[DFT-LDA] Li6TeO6 (space group R-3), +3.6% biaxial strain in the (0001) plane: conduction-band effective mass = 0.71 m0
[BLYP] Al2Te3 (space group R3): conduction-band effective mass = 0.16 m0
[DFT (PBEsol)] Hf3S5Se, free-standing 2D crystal, +1.5% biaxial strain in its plane: conduction-band effective mass = 0.42 m0
[rSCAN] AgNO3 (space group R3m): conduction-band effective mass = 0.90 m0
[DFT (PBE)] SnSiGeO6 (space group P1), -4.5% biaxial strain in the (001) plane, other dimensions held: conduction-band effective mass = 0.46 m0
[PW91] CuPt-ordered InAlP2 (space group R3m), -2.4% biaxial strain in the (0001) plane: conduction-band effective mass = 0.30 m0
[LDA (VWN)] AlIn3P4 (space group P-43m): conduction-band effective mass = 0.11 m0
[DFT (PBE)] dolomite-type CaB2SnO6: conduction-band effective mass = 0.70 m0
[r2SCAN meta-GGA] Sr2HfTiO6 (space group Amm2), +3% biaxial strain in the (001) plane, other dimensions held (remark: doubtful): conduction-band effective mass = 1.78 m0
[DFT (PBEsol)] ZrCuSiAs-type LaMnAsO (space group P4/nmm), at 4 GPa (remark: doubtful: the gap is so narrow that the bands may be inverted): conduction-band effective mass = 0.68 m0
[DFT (PBEsol)] ScSi2TaO8 (space group I-4m2): conduction-band effective mass = 1.54 m0
[DFT (PBEsol)] BaPbSn2O6 (space group P4/mmm): conduction-band effective mass = 0.22 m0
[DFT-LDA] TiPt2S2Se4, free-standing 2D crystal: conduction-band effective mass = 0.87 m0
[r2SCAN meta-GGA] HgTe (space group P3221), +2% biaxial strain in the (0001) plane, other dimensions held: conduction-band effective mass = 0.47 m0 [experimental value: unstrained HgTe (zincblende): electron mass = 0.03 m_e (density-of-states)]
[DFT (PBEsol)] ScInO3 (space group R3c): conduction-band effective mass = 0.39 m0
[DFT (PBEsol)] wurtzite ZnSe (space group P63mc), at 2 GPa: conduction-band effective mass = 0.10 m0 [experimental value: ZnSe (F-43m) at ambient pressure: electron mass = 0.13 m_e]
[DFT (PBEsol)] BaSrTi2O6 (space group P4/mmm), +3.6% biaxial strain in the (110) plane, other dimensions held: conduction-band effective mass = 0.59 m0
[r²SCAN+rVV10] Mo2Se3Te (space group Imm2), -1.5% biaxial strain in the (010) plane (remark: doubtful): conduction-band effective mass = 0.51 m0
[DFT-LDA] LiBiO2 (space group P4mm): conduction-band effective mass = 0.69 m0
[DFT (PBE)] HfZrO4 (space group Pc), at 4.5 GPa: conduction-band effective mass = 1.39 m0
[r2SCAN meta-GGA] TiSiO4 (space group P-421m): conduction-band effective mass = 2.27 m0
[rVV10] Al3B4N7 (space group Cm), at 8 GPa (remark: doubtful: the cell isn't fully relaxed): conduction-band effective mass = 0.58 m0
[DFT (PBE)] HfSiO4 (space group Pmc21): conduction-band effective mass = 0.65 m0
[r2SCAN meta-GGA] petedunnite (CaZnSi2O6) (space group C2/c), +1.5% shear strain between [100] and [010]: conduction-band effective mass = 0.42 m0